DFT results

monoclinic Cu$_{3}$I$_{2}$Cl (C2/m) by r2SCAN+rVV10 -> calculated band-gap energy 1.89 eV
Mn7Al10Bi2 (P4/nmm) by r2SCAN -> calculated band-gap energy 0.00 eV
KMgH2F (P4/mmm) by HSE06 -> calculated band-gap energy 4.33 eV
rhombohedral AlTl$_{2}$BO$_{4}$ (R3) by HSE06 -> calculated band-gap energy 3.83 eV
cubic AlGaRh$_{2}$ (Fm$\bar{3}$m) by r2SCAN -> calculated band-gap energy 0.00 eV
TiNH (F-43m) by HSE06 -> calculated band-gap energy 1.28 eV
Rb2Sn2O3 (Pmma) by HSE06 -> calculated band-gap energy 2.15 eV
CaCdN (P4/nmm), no spin by r2SCAN+rVV10 -> calculated band-gap energy 0.00 eV
tetragonal Ni$_{2}$MnMg$_{2}$ (I4/mmm) by PBEsol -> calculated band-gap energy 0.00 eV
cubic Mg$_{6}$Li$_{6}$Ge$_{4}$Se$_{13}$ (I$\bar{4}$3m) by HSE06 -> calculated band-gap energy 3.13 eV
hexagonal ZrHf$_{2}$TlS$_{6}$ (P$\bar{6}$2m) by r2SCAN -> calculated band-gap energy 0.00 eV
LaPt3 (I41/amd) by r2SCAN -> calculated band-gap energy 0.00 eV
Ba4Ta2O9 (P-6) by HSE06 -> calculated band-gap energy 4.85 eV
cubic Mg$_{2}$TlRbF$_{6}$ (Fm$\bar{3}$m) by QSGW -> calculated band-gap energy 10.17 eV
CaRu2Be3 (P6/mmm) by r2SCAN -> calculated band-gap energy 0.00 eV
rhombohedral WUO$_{6}$ (R$\bar{3}$) by r2SCAN+D4 -> calculated band-gap energy 2.02 eV
triclinic CsK$_{5}$I$_{6}$O$_{18}$ (P1), nonmagnetic calculation by r2SCAN -> calculated band-gap energy 3.37 eV
strontium-intercalated graphite (SrC$_{6}$) by r2SCAN+rVV10 -> calculated band-gap energy 0.00 eV; vs lab value: band gap 0 eV (a metal, no gap)
tetragonal HfBaN$_{2}$ (P4/nmm) by HSE06 -> calculated band-gap energy 2.28 eV; vs lab value: band gap 2.17 eV (polycrystal, optical absorption edge)
tetragonal WLiCsO$_{4}$ (I$\bar{4}$) by DD-r2SCANH with spin-orbit coupling -> calculated band-gap energy 8.51 eV
InGa3Se4 (P3m1) by HSE06 -> calculated band-gap energy 1.53 eV
scheelite-type AgIO$_{4}$ by HSE06 -> calculated band-gap energy 1.50 eV; vs lab value: band gap 1.69 eV (direct)
ZnIr2Se4 (Fd-3m), start: r²SCAN by GW (G0W0 from r2SCAN) -> calculated band-gap energy 1.36 eV
tetragonal B$_{2}$AsP (I$\bar{4}$2d), start: r²SCAN by GW (G0W0 from r2SCAN) -> calculated band-gap energy 2.04 eV
α-ThCl$_{4}$ by r2SCAN+rVV10 -> calculated band-gap energy 4.17 eV
AlScO$_{3}$ perovskite by HSE06 -> calculated band-gap energy 6.57 eV
tetragonal Ca$_{2}$NF (I4$_{1}$/amd) by HSE06 -> calculated band-gap energy 2.85 eV
rhombohedral AlGaPS (R3m) by r2SCAN+rVV10 -> calculated band-gap energy 1.41 eV
triclinic Mo$_{3}$ZnS$_{4}$ (P1) by r2SCAN+rVV10 -> calculated band-gap energy 1.03 eV
orthorhombic PbCsBr$_{3}$ by HSE06 -> calculated band-gap energy 2.65 eV
orthorhombic CuLaTe$_{2}$ (Pnma) by HSE06 -> calculated band-gap energy 1.49 eV
BaBe2N2 (I4/mcm) by HSE06 -> calculated band-gap energy 2.32 eV